DFT results

Calculations on Rb4MoS4 (P-43m) (+3.6% shear strain between [110] and [001]) with PBEsol yield a largest spin moment on one atom of 1.339 μB, an energy relative to the unstrained cell of 0.862 meV/atom and a shear stress of 0.243 GPa.
Calculations on pyrite-type MnTe2 with HSE06 yield a largest spin moment on one atom of 4.503 μB. Experiment gives it an ordered moment of 4.28 μB (for Mn, 4 K, neutron diffraction).